compound  space group  system  measured  method  remark  result
BaTiSi3O9  P-6c2  +0.5% biaxial strain in the (10-10) plane  -  r2SCANh  -  theoretical min. direct gap 4.650 eV
ordered PtSb0.5As0.5  P-6m2  ε_biax = -2% in the (0001) plane  -  GGA-PBEsol  -  V/N 18.8 Å^3/atom
W3TaS5Se3  P3m1  -  -  rev-vdW-DF2  -  enthalpy of formation -0.85 eV/atom
γ-HMnO2  -  pressurized to 16 GPa  -  WC  -  net magnetic moment μ 0.00 Bohr magnetons per atom
Ge2Ga2Te5  P-3m1  ε_biax = -1% in the (0001) plane  -  rev-vdW-DF2  -  strain component in the direction normal to (0001) 0.954 %
HfMoN2  P-6m2  ε_biax = +2% in the (0001) plane  -  GGA-PBEsol  -  V/N 10.8 Å^3/atom
Mn2Fe3Ni7  Fmmm  ε_biax = -1% in the (001) plane  -  LDA  -  density of states within about 0.4 eV of the Fermi energy 1.250 states/eV per atom; spin polarization near the Fermi level 0.14 %; max. atomic spin moment m_s 2.512 μ_B
SbScSe2Te  -  freestanding sheet  -  r²SCAN  doubtful  electron affinity χ 4.09 eV
ordered Mg0.5Zn0.5Te  P3m1  -  -  GGA-PBE  doubtful  static dielectric constant ε_0 10.0
Sr2ZrLaO6  Fm-3m  -  -  r²SCAN  -  mass per unit volume 5.058 g/cm^3; mean distance to the closest neighbouring atom 2.288 Å; a 8.700 Å; mean bond length between the Zr site and its 6 nearest neighbours 2.063 Å
W3MoS3Se5  Cm  ε_biax = +1.6% in the (100) plane  -  GFN1-xTB (tight binding)  -  energy difference ΔE with respect to the unstrained lattice 5.741 meV atom⁻¹; average in-plane stress (σ_xx + σ_yy)/2 (tensile > 0) 3.054 GPa
WPtPd  Imm2  -  -  GGA-PBEsol  -  density of states within about 0.2 eV of the Fermi energy 0.563 states/eV per atom; Fermi-surface average of v_F 5.124 10⁵ m/s
GeTiO4  P63  -  -  GW (G0W0 from PBE)  -  theoretical min. direct gap 6.938 eV
Ru2CoNiSi8  P2/m  -  -  PET-OMat-S (machine-learned potential)  without LO-TO splitting  highest Γ-point phonon frequency 354 cm⁻¹
BeAl  P-6m2  pressurized to 4 GPa  -  revPBE  -  density of states within about 0.2 eV of the Fermi energy 0.366 states/eV per atom; Fermi-surface average of v_F 12.12 10⁵ m/s
Li2BiNbO6  R-3  ε_biax = +0.5% in the (0001) plane  -  GGA-PBE  -  theoretical E_gap 1.25 eV
cubic barium zirconium oxide  Pm-3m  -  volume = 14.73 Å³/atom (diffraction)  LDA  -  V/N 14.3 Å^3/atom
full-Heusler ZrCo2Sn  -  -  -  GGA-PBEsol  -  single-crystal elastic constant C12 128.9 GPa; single-crystal elastic constant C44 95.60 GPa; max. atomic spin moment m_s 1.045 μ_B; Poisson's ratio from the Hill-averaged bulk and shear moduli 0.294; polycrystalline longitudinal elastic wave velocity v_l 5.574 km s⁻¹; polycrystalline shear wave velocity 3.010 km s⁻¹
AgCuSn  I4/mmm  -  -  GGA-PBE  -  enthalpy of formation 0.04 eV/atom
Cu7Zn  P2/m  +1.6% biaxial strain in the (001) plane, other dimensions held  -  SevenNet-0 (machine-learned potential)  -  energy difference ΔE with respect to the unstrained lattice 5.436 meV atom⁻¹; average in-plane stress (σ_xx + σ_yy)/2 (tensile > 0) 4.215 GPa
HfFePdSi2  I-4m2  -  -  GGA-PBE  -  density of states within about 0.2 eV of the Fermi energy 0.525 states/eV per atom
dhcp elemental magnesium  -  P63/mmc symmetry prior to optimization  Mg (A3, P63/mmc): Poisson's ratio = 0.291 (298 K); Mg (hexagonal, P63/mmc): Debye temperature = 318 K; Mg (phase not stated): longitudinal speed of sound = 5.77 km/s (bulk (plate) velocity), transverse speed of sound = 3.05 km/s (polycrystal, drawn and annealed)  GGA-PBEsol  -  single-crystal elastic constant C44 17.31 GPa; Poisson's ratio from the Hill-averaged bulk and shear moduli 0.283; polycrystalline longitudinal elastic wave velocity v_l 5.921 km s⁻¹; polycrystalline shear wave velocity 3.255 km s⁻¹; Debye temperature from elastic constants 382.1 K
ordered AlP0.4As0.6  Cm  -  -  GFN1-xTB (tight binding)  -  B_0 68 GPa
rock-salt tin(II) selenide  -  ε_biax = -1.2% in the (110) plane  -  GGA-PBE  without LO-TO splitting  highest Γ-point phonon frequency 30 cm⁻¹
YInGaN3  I4mm  -  -  GGA-PBE  doubtful: the gap is so narrow that the bands may be crossed or inverted  theoretical E_gap 0.04 eV
GdTiB3C  Pbam  -  -  PBE+U  -  a 5.796 Å; unit-cell edge length b 11.54 Å; cell parameter along the c axis 3.684 Å
IrCoCu2Al4  Cmm2  -  -  MACE-MPA-0 (machine-learned potential)  -  V/N 13.0 Å^3/atom
WNbTe4  -  sheet, -1% biaxial strain in its plane  -  r²SCAN  -  workfunction 4.93 eV
HfSi5N8  R-3m  -  -  GFN1-xTB (tight binding)  doubtful  effective mass of electrons 2.84 mₑ
Ta3VO10  Pm  pressurized to 5 GPa  -  PET-OMAD-S (machine-learned potential)  -  V/N 13.0 Å^3/atom
FePO4  Cmcm  -  -  GGA-PBEsol  -  net magnetic moment μ 0.79 Bohr magnetons per atom
MoSeTe  R3m  (0001) in-plane biaxial strain of +2%, no out-of-plane cell relaxation  -  LDA  -  energy difference ΔE with respect to the unstrained lattice 10.34 meV atom⁻¹; average in-plane stress (σ_xx + σ_yy)/2 (tensile > 0) 3.807 GPa